First-principles data

crystal & symmetry & method & remark & ΔH$_{f}$ [eV per atom] & lab value \\
\hline
SrV$_{2}$Ru$_{2}$O$_{9}$ & Cmc2$_{1}$ & PBE+U & - & -1.99 & - \\
La8Mn4O17 & C2 & PBE+U & - & -3.26 & - \\
CdAs$_{2}$ & I4$_{1}$22 & PET-MAD-S 1.6 (machine-learned potential) & - & -0.14 & formation enthalpy -23.4 kJ/mol (emf of a molten-salt cell) \\
B-α CsSnI$_{3}$ & - & DFT (PBE) & - & -1.06 & - \\
LiAu$_{6}$Cd & P4/mmm & AM05 & - & -0.22 & - \\
FeNbS$_{4}$ & Pm & DFT (LDA) & doubtful: it includes the strain energy of another functional's geometry & -0.89 & - \\
Zr$_{3}$STe$_{5}$ & P3m1 & DFT (LDA) & doubtful: it includes the strain energy of another functional's geometry & -1.07 & - \\
Tl$_{4}$Cl$_{3}$Br & Pmmm & DFT (PBE) & - & -1.07 & - \\
Pb$_{3}$Si$_{3}$N$_{8}$ & R3 & AM05 & doubtful: it includes the strain energy of another functional's geometry & 0.15 & - \\
SnS$_{2}$ & I$\bar{4}$2d & DFT (PBEsol) & - & -0.32 & SnS2 (P-3m1): formation enthalpy -167 kJ/mol (298 K) \\
Ca$_{2}$PbSnF$_{8}$ & P4mm & PBE+D3(BJ) & - & -3.00 & - \\
Ba$_{3}$GdRhO$_{6}$ & R$\bar{3}$c & PBE+U & - & -2.86 & - \\
InGa$_{2}$N$_{2}$As & P3m1 & DFT (PBEsol) & - & -0.14 & - \\
Ta$_{2}$NbCN$_{2}$ & Imm2 & DFT (PBE) & - & -0.90 & - \\
TaCrN$_{2}$ & P4/mmm & DFT (r2SCAN) & - & -0.95 & - \\
Fe$_{3}$AlB$_{6}$O$_{15}$ & R3 & PBE+U & - & -2.54 & - \\